DFT results

## Co$_6$PdGe$_4$ [P3m1, trigonal]
DFT (PBEsol) results
formation energy: -0.1 eV/atom

## C22H17N [C2]
PET-OMAD-S+D3(BJ) (machine-learned potential) results
volume: 9 Å³/atom
experiment: volume 9.67 Å³/atom (133 K, diffraction)

## GdCoAl5 [P4/mmm]
DFT (PBEsol) results
elastic constant C13: 43.89 GPa
elastic constant C33: 211.3 GPa
elastic constant C44: 70.23 GPa
largest spin moment on one atom: 7.001 μB
Poisson's ratio (Hill average): 0.197
longitudinal speed of sound in a polycrystal: 6.336 km/s

## Ti$_2$TaAl [P4/mmm, tetragonal]
EAM (force field) results
remark: doubtful: it relaxed to a cell whose proportions differ from the given one's by over 8%
shear modulus (Hill average): 30.99 GPa
Young's modulus (Hill average): 83.99 GPa
elastic constant C11: 109.3 GPa
elastic constant C12: 84.16 GPa
elastic constant C13: 93.08 GPa
elastic constant C33: 116.6 GPa

## C8H6Te2 [P21/c], at 1.5 GPa
r2SCAN meta-GGA results
remark: doubtful
mean electron effective mass: 1.74 m_e

## Al$_2$SSe$_2$ [I4$_1$md, tetragonal], -2.4% uniaxial strain along [110]
PBE0 results
computed smallest direct gap: 4.273 eV

## B$_4$PBiSb$_2$ [Pmm2, orthorhombic]
DFT (PBEsol) results
formation energy: 0.4 eV/atom

## BaYLiTe$_3$ [P2$_1$/m, monoclinic], on the lattice of BaYLiSe3
HSE06 hybrid DFT results
mean distance to the nearest neighbour: 2.829 Å
mean distance from the Te site to its first shell of neighbours: 2.793 Å

## SnGe$_3$Si$_{10}$ [R3m, rhombohedral]
GFN1-xTB (tight binding) results
density of states within about 0.4 eV of the Fermi level: 0.098 states/eV per atom

## Mn2CuC [R-3m]
DFT (PBEsol) results
formation energy: 0.1 eV/atom

## Ag$_3$SO$_4$F [P-43m, cubic], -1.2% biaxial strain in the (001) plane
SevenNet-0 (machine-learned potential) results
volume: 15 Å³/atom

## Sc$_2$Hg$_3$Sb$_4$ [P-43m, cubic], +2.4% uniaxial strain along [110]
r2SCAN meta-GGA results
mean electron effective mass: 0.44 m_e

## CaWS4 [P2/c]
HSE06 hybrid DFT results
formation energy: -0.9 eV/atom

## La$_3$Cu [Pnma, orthorhombic], +0.75% biaxial strain in the (001) plane
PET-MAD-S 1.6 (machine-learned potential) results
volume: 31 Å³/atom

## Ba$_2$In$_5$Al$_3$ [P-4m2, tetragonal], -0.75% biaxial strain in the (001) plane
r2SCAN meta-GGA results
lattice constant a: 4.804 Å
lattice constant c: 11.80 Å
density: 5.669 g/cm³
mean distance to the nearest neighbour: 2.977 Å
shortest distance from Al to its first shell of neighbours: 2.738 Å
longest distance from Al to its first shell of neighbours: 2.794 Å

## NbMnFeGa [P-43m, cubic]
HISS results
largest spin moment on one atom: 3.961 μB

## Cr$_5$Fe [Cmmm, orthorhombic]
PET-OMat-S (machine-learned potential) results
volume: 11 Å³/atom

## wurtz-stannite Ag$_2$HgGeS$_4$
r2SCAN meta-GGA results
volume: 23 Å³/atom

## Sc6WO12 [R-3]
revTPSS results
remark: doubtful
mean electron effective mass: 4.18 m_e

## Mo$_3$PtS$_4$Te$_4$ [R3m, rhombohedral]
MACE-MPA-0 (machine-learned potential) results
remark: without LO-TO splitting
highest zone-center phonon frequency: 385 cm-1

## Lu2C2N4O [C2/c], -1.5% biaxial strain in the (001) plane, other dimensions held
r2SCAN meta-GGA results
energy relative to the unstrained cell: 5.899 meV/atom
mean in-plane stress, positive in tension: -4.834 GPa

## Nb$_6$CuAsP [P-6, hexagonal], +2.4% biaxial strain in the (0001) plane, other dimensions held
optB88-vdW results
density of states within about 0.2 eV of the Fermi level: 0.933 states/eV per atom

## Nb3Zn2 [I4/mmm], on the lattice of Nb3Au2
r2SCAN meta-GGA results
mean distance to the nearest neighbour: 2.808 Å
mean distance from the Zn site to its 14 nearest neighbours: 3.045 Å

## CSe$_2$ (carbon diselenide) [Pa-3, cubic], at 1 GPa
r2SCAN+D3(BJ) results
computed band gap: 2.4 eV

## BaGe$_3$Te$_4$ [Pm, monoclinic], +1.5% biaxial strain in the (100) plane, other dimensions held
DFT (PBEsol) results
remark: doubtful: it relaxed to a cell whose proportions differ from the given one's by over 8%
hole mass (harmonic mean over directions): 0.170 m_e
energy relative to the unstrained cell: 3.367 meV/atom
mean in-plane stress, positive in tension: 1.178 GPa

## Ti5WC2 [Pm]
DFT (PBEsol) results
density: 6.700 g/cm³
mean distance to the nearest neighbour: 2.073 Å
lattice constant a: 2.992 Å
lattice constant b: 4.283 Å
lattice constant c: 8.680 Å
β of the conventional cell: 94.78 °

## Ti$_3$WAlCo [Amm2, orthorhombic]
EAM (force field) results
lowest optical phonon at the zone centre (negative if imaginary): 52.39 cm⁻¹

## Fe$_3$Co$_5$ [Pmmm, orthorhombic]
DFT (PBEsol) results
density: 8.852 g/cm³
mean distance to the nearest neighbour: 2.399 Å
lattice constant a: 2.787 Å
lattice constant b: 3.945 Å
lattice constant c: 7.888 Å
mean distance from the Fe site to its 12 nearest neighbours: 2.536 Å

## SrMnSeO6 [P312]
DFT (PBEsol) results
volume: 13 Å³/atom

## CsK$_2$Ag$_3$C$_6$ [C2/m, monoclinic]
DFT (PBEsol) results
volume: 26 Å³/atom

## Sc$_2$S$_2$Te [Immm, orthorhombic]
DFT (PBEsol) results
transverse speed of sound in a polycrystal: 2.884 km/s
elastic Debye temperature: 329.8 K

## Lu2Os2O7 [Fd-3m]
MACE-MPA-0 (machine-learned potential) results
shear modulus (Hill average): 81.47 GPa
Young's modulus (Hill average): 212.4 GPa
elastic constant C11: 314.1 GPa
elastic constant C12: 113.3 GPa
elastic constant C44: 70.83 GPa
Poisson's ratio (Hill average): 0.304